First-principles data

LiScCo2Pd2Sn2 (P4mm)
functional: DFT-r2SCAN
atomic volume: 15.5 Å^3/atom

As₂InRu (Pmn2₁, no. 31)
functional: r2SCAN+rVV10
atomic volume: 19.3 Å^3/atom

Ca₂GaN₃Sn (P2₁/c, no. 14)
functional: DFT-r2SCAN
atomic volume: 14.9 Å^3/atom

mercury(II) fluoride (Cmce, no. 64)
functional: DFT-r2SCAN
atomic volume: 15.3 Å^3/atom
measured: HgF2 (Fm-3m): volume 14.17 Å³/atom (diffraction)

GeScV₂ (Pmmm, no. 47)
functional: DFT-r2SCAN
atomic volume: 16.4 Å^3/atom

Co₃SiW₂ Laves phase
functional: DFT-r2SCAN
atomic volume: 11.8 Å^3/atom

Ni₂S₂Te (P3, no. 143)
functional: r2SCAN+rVV10
atomic volume: 17.8 Å^3/atom

AgO₅SmU (P2₁/c, no. 14)
functional: r2SCAN+rVV10
atomic volume: 14.4 Å^3/atom

ScSiTe₃ (R3̄, no. 148)
functional: r2SCAN+rVV10
atomic volume: 30.5 Å^3/atom

CrF₇V (C222₁, no. 20)
functional: r2SCAN+U+rVV10
atomic volume: 11.4 Å^3/atom

O₁₂Pd₄Ru₅ (P2/m, no. 10)
functional: DFT-r2SCAN
atomic volume: 11.3 Å^3/atom

Cu2BeO4 (Pnma)
functional: DFT-r2SCAN
atomic volume: 8.8 Å^3/atom